Q: What does r²SCAN+rVV10 give for As4Te4 in P21/c?
A: The B0 is 16 GPa.

Q: What does DFT-r2SCAN give for the (30-31) surface of CaCu5-type SrCu5 in P6/mmm?
A: The vacuum work function is 3.4 eV.

Q: What does DFT-r2SCAN give for Ca2Rh12Ge7 in P-6?
A: The shear modulus G is 66 GPa and the modulus of elasticity is 175 GPa.

Task: estimate the the study of adsorption in HSE06+D4 (starting from r²SCAN's structures) result for the (31-1) surface of Hf2 N3 Y2 in C2/m.
Answer: energy of adsorption of hydrogen from D4-corrected HSE06 -1.20 eV

In the lab, NiTiO3 (R-3) shows a saturation moment per atom of 0.446 μB (in a saturating field, 1.5 K, pulsed-field magnetisation).
Q: What does DFT-r2SCAN give for ilmenite-type nickel titanate?
A: The total magnetic moment per atom is 0.0 μB per atom.

Task: estimate the r²SCAN+rVV10 result for Fe1 Ge2 Mn3 in Ibam.
Answer: formation energy per atom -0.2 eV per atom

Task: estimate the DFT-HSE06 result for Al1 Se3 Y1 in P21/c.
Answer: theoretical Eg (direct) 2.75 eV and theoretical Eg (with SOC) 2.67 eV

Task: estimate the DFT-PBEsol result for As1 Cu32 Ga15 Sc16 in Im-3m.
Answer: total magnetic moment per atom 0.0 μB per atom

Task: estimate the r²SCAN+U result for Cd7 Cu16 O32 Pt1 in I-4.
Answer: formation energy per atom -0.8 eV per atom

Q: What does DFT-r2SCAN give for Mg3 S2 Se1 in Cc?
A: The mass per unit volume is 2.51 g/cm3, the energy relative to competing phases is 27 meV atom⁻¹ and the E_coh is 3.84 eV per atom.

Q: What does r²SCAN+rVV10 give for Cd7 Pt1 Sb16 in I222?
A: The mass per unit volume is 6.61 g/cm3, the energy relative to competing phases is 123 meV atom⁻¹ and the E_coh is 2.48 eV per atom.

Q: What does RPBE give for the (110) surface of Au2 Er1 in I4/mmm?
A: The E_ads(O) from RPBE is 0.51 eV, the CO adsorption energy using the revised PBE functional of Hammer, Hansen and Nørskov is -0.47 eV and the O adsorption energy minus CO adsorption energy (RPBE) is 0.98 eV.